Computed values

With PBEsol, we obtain for HfNbGaC in P-6m2 (with the lattice vectors of TiNbGaC) a calculated energy gap of 0.00 eV.

Calculations on Zn2GaPN4 in I-4 with RS-DDH yield a calculated energy gap of 4.09 eV.

With HSE06, we obtain for Rb2SrCaAsP in Pm (+3% [100] uniaxial strain, lateral dimensions fixed) a calculated energy gap of 1.75 eV.

With HSE06, we obtain for NiCu2Sn4 in C2/m a calculated energy gap of 0.00 eV.

Calculations on PbCd2S3 in P3m1 with PBEsol yield a calculated energy gap of 1.23 eV.

With HSE06, we obtain for V2CSb in P63/mmc (on the lattice of Ti2CSb) a calculated energy gap of 0.00 eV.

Calculations on chalcopyrite zinc silicon arsenide in I-42d (+3.6% [001] uniaxial strain, lateral dimensions fixed) with B3LYP yield a calculated energy gap of 2.00 eV. In the lab, unstrained ZnSiAs2 (I-42d) shows a band gap of 1.7 eV.

With HSE06, we obtain for SrAl6Zn4 in P-6m2 a calculated energy gap of 0.00 eV.

With LDA, we obtain for Ca2SSe in I-42d a calculated energy gap of 3.01 eV.

With r²SCAN, we obtain for WCo2 in C2/m a calculated energy gap of 0.00 eV.

With PBEsol, we obtain for Pd2Ni13 in P-1 a calculated energy gap of 0.00 eV.

Calculations on C7H4Cl2Se in P21/m with DD-RSH-CAM yield a calculated energy gap of 2.61 eV.

Calculations on Ce3Ni2B2N3 in I4/mmm (-1% equibiaxial strain in (001)) with HSE06 yield a calculated energy gap of 0.00 eV.

With SOGGA11-X, we obtain for SrN6 in P21/m (with the lattice vectors of BaN6) a calculated energy gap of 6.97 eV.

Calculations on LaBi in P4/mmm (at 1.5 GPa) with HSE06 yield a calculated energy gap of 0.00 eV. As measured, LaBi (NaCl type, Fm-3m) at ambient pressure has a band gap of 0 eV (a metal, no gap).

With PBEsol, we obtain for Cd3Zn2Se2Te3 in R3m (sheared by +2.25% between the [1-100] and [0001] axes) a calculated energy gap of 0.31 eV.